{"compound": "BaC2", "space_group": "C2/m", "method": "DFT (r2SCAN)", "remark": "without LO-TO splitting", "top optical phonon [cm⁻¹]": 1899, "expt.": "BaC2 (I4/mmm): highest zone-centre phonon = 1831 cm⁻¹ (powder, Raman)"}
{"compound": "W2B", "space_group": "I4/mcm", "method": "DFT (r2SCAN)", "lattice constant a [Å]": 5.562, "lattice constant c [Å]": 4.757, "density [g/cm³]": 17.09, "mean distance to the nearest neighbour [Å]": 2.381, "shortest distance from B to its first shell of neighbours [Å]": 2.378, "longest distance from B to its first shell of neighbours [Å]": 2.383, "expt.": "a = 5.568 Å (tetragonal), density = 17.09 g/cm³"}
{"compound": "CdPbSe2", "space_group": "R3m", "system": "at the lattice parameters of HgCdSe2", "method": "DFT (r2SCAN)", "theoretical band gap [eV]": 0.90}
{"compound": "Ni2SnO4", "space_group": "Fd-3m", "method": "DFT (PBEsol)", "remark": "not the ground state", "lowest optical phonon at the zone centre (negative if imaginary) [cm⁻¹]": 132.8}
{"compound": "Sb2S2Se", "space_group": "R-3m", "system": "-0.75% biaxial strain in the (0001) plane", "method": "rVV10", "remark": "without LO-TO splitting", "top optical phonon [cm⁻¹]": 263}
{"compound": "AuKSe2", "space_group": "P4/mbm", "method": "r²SCAN+D3(BJ)", "theoretical smallest direct gap [eV]": 1.298}
{"compound": "WV4Nb", "space_group": "F-43m", "method": "DFT (LDA)", "density of states within about 0.2 eV of the Fermi level [states/eV per atom]": 0.561}
{"compound": "Ni4AuPdRh2Ge4", "space_group": "I4mm", "system": "-0.8% biaxial strain parallel to (001)", "method": "v2-sregTM", "density of states within about 0.4 eV of the Fermi level [states/eV per atom]": 0.301}